Computed values

Within r2SCAN+rVV10, KIr₃Te₆ in #148 (NSP calculation) is found to have a density of 7.18 g/cm³, a cohesive energy of 4.24 eV/atom and a states at Fermi level of 0.628 per eV per atom. Within r2SCAN, Sr2SI2 in P-3m1 is found to have a theoretical band gap of 3.5 eV. MnSbS₂Cl in #62 was studied in r2SCAN+rVV10, where its magnetic moment equals 0.0 μB per atom. Within HSE06 with spin-orbit coupling, ordered PbSe₀.₅S₀.₅ in #166 is found to have an excess of the least direct gap over the band gap with spin-orbit coupling in HSE06 of 0.00 eV. Within GW (G0W0@HSE06), NH₄SnI₅ in #111 (start: HSE06) is found to have a theoretical band gap of 2.7 eV. As measured, YMgGa (P-62m) has a volume of 22.47 Å³/atom (293 K, diffraction). YMgGa in #62 was studied in PBE, where its volume equals 23 Å³ per atom. BaAl₂Te₄ in #97 was studied in HSEsol, where its theoretical least direct gap equals 2.45 eV, its density equals 4.86 g/cm³ and its energy above competing phases equals 10 meV/atom. Within r2SCAN, BaW₃N₆ in #176 is found to have a largest atomic moment of 0.48 μB, a magnetisation of 0.00 T, a size of the spin polarisation at Fermi level of 0.0 % and a lead of parallel spins over the best other order of -7.1 meV per magnetic atom. Within r2SCAN, Rb₃EuO₃ in #12 is found to have a density of 4.47 g/cm³ and a cohesive energy of 3.65 eV/atom. Within r2SCAN, PdHfS₂ in #62 is found to have a volume of 19 Å³ per atom. IrTeCl in #186 was studied in r2SCAN+D4, where its formation energy equals -0.5 eV per atom. Within PBE, RbSbF₆ in #186 is found to have a density of 2.00 g/cm³, an energy above competing phases of 32 meV/atom and a cohesive energy of 3.82 eV/atom. When Cd0.5Ca0.5O (alloy, Fm-3m) is measured, the optical gap is 2.83 eV. Within r2SCANh, CaCdO₂ in #194 is found to have a theoretical least direct gap of 3.35 eV and a density of 5.76 g/cm³. RbInSn in P4/nmm was studied in the RPA on formation and cohesion (on PBEsol's orbitals) (remark: from fcc In and white Sn), where its formation energy by the RPA equals -0.27 eV per atom. Within r2SCAN, La2Pt2Sb in P4/mbm is found to have a volume of 25 Å³ per atom. In₃SnTeBr₃ in #25 was studied in HSEsol, where its volume equals 30 Å³ per atom. As measured, NaHF2 (R-3m) has a volume of 11.98 Å³/atom (diffraction). Within PBE, NaHF₂ in #166 is found to have a volume of 13 Å³ per atom. CaBi₂Te₄ in #166 was studied in HSE06 with spin-orbit coupling, where its excess of the least direct gap over the band gap by HSE06 with spin-orbit coupling equals 0.00 eV and its narrowing of HSE06's band gap by spin-orbit coupling equals 1.10 eV. Within optB86b-vdW, CsSbSe₃ in #2 is found to have a magnetic moment of 0.0 μB per atom. Within r2SCAN, CsLa₂Br₅ in #140 is found to have a volume of 35 Å³ per atom. Rb₄ScCr₂F₁₂ in #74 was studied in r2SCAN+U, where its spin polarisation of a current along its best direction equals 0.0 %, its largest altermagnetic splitting equals 0.00 eV and its mean altermagnetic splitting equals 0.000 eV. Within r2SCAN+U ΔSCF, scaled to measurement, RbAg₃Cd(CN)₆ in #149 is found to have an estimated energy of Eu²⁺'s lowest 4f-5d absorption of 2.97 eV. Within r2SCAN+rVV10, BaCa₂Sb₂ in #164 is found to have a volume of 38 Å³ per atom. Within r2SCAN, KOsO₄ in #82 is found to have a theoretical band gap of 0.1 eV. Within r2SCAN, NiMn₂Cr₂Se₆ in #148 is found to have a formation energy of -0.7 eV per atom. LiAsSe₂ in #29 was studied in r2SCAN, where its formation energy equals -0.6 eV per atom. Within r2SCAN+U, Cr2VF6 in C2 is found to have a density of 3.93 g/cm³ and an energy above competing phases of 61 meV/atom. FeCo2Ir2 in R-3m was studied in r2SCAN, where its formation energy equals 0.0 eV per atom. Within G0W0 with the Bethe-Salpeter equation (from r2SCAN), LiBeBO3 in P21 (remark: estimated for the indirect exciton, with the direct one at 10.60 eV) is found to have a theoretical optical gap by G0W0 and the Bethe-Salpeter equation of 10.38 eV. Mn₉Se₈Br₂ in #3 was studied in r2SCAN+rVV10, where its largest atomic moment equals 4.24 μB, its magnetisation equals 0.00 T and its lead of parallel spins over the best other order equals -134 meV per magnetic atom. Within r2SCAN, NaGe2N3 in Cm is found to have a formation energy of -0.3 eV per atom. Within r2SCAN+rVV10, NaTl₄O₂Br in #15 is found to have a formation energy of -0.9 eV per atom.